## wurtzite CdS (P6₃mc)
HSE06@PBE results
calculated band gap E_g: 1.99 eV
measured: band gap = 2.45 eV (wurtzite)

## O3 Pb1 Zr1 (Amm2), -1.2% biaxial strain in the (001) plane
HSEsol results
calculated band gap E_g: 3.60 eV

## sulvanite-type Cu3TaS4 (P-43m)
HSE06 results
calculated band gap E_g: 2.98 eV
measured: band gap = 2.75 eV (powder, optical measurement)

## Hf1 Pd2 Si4 Ta1 (Pm)
PBEsol results
calculated band gap E_g: 0.00 eV

## SnSiGe2 (R3m), +1% biaxial strain in the (10-10) plane, other dimensions held
PBEsol results
calculated band gap E_g: 0.00 eV

## Nb1 Ru2 Si2 Zr1 (Pm), at 6 GPa
PBEsol results
calculated band gap E_g: 0.00 eV

## Ge2 S1 Se1 (R3̄m), at 1 GPa
r²SCAN results
calculated band gap E_g: 0.00 eV
measured: Ge2 S1 Se1 (alloy, Pnma) at ambient pressure: band gap = 1.38 eV (polarised absorption and photoreflectance)

## Cl1 Na1
PBE0@PBE results
calculated band gap E_g: 7.27 eV
measured: band gap = 8.6 eV (298 K)

## C5 Si4 Sn1 (P3m1), -0.8% biaxial strain in the (0001) plane
GW (G0W0@PBE) results
calculated band gap E_g: 1.20 eV

## hexagonal perovskite RbNiCl₃, -1.5% biaxial strain in the (0001) plane
B3LYP results
calculated band gap E_g: 3.98 eV

## Al7 As2 N2 P3 (Cm), at 3 GPa
PBEsol results
calculated band gap E_g: 0.73 eV

## Br3 Cs2 Ge2 I3 (Pmmm)
HSE06@PBE results
calculated band gap E_g: 1.12 eV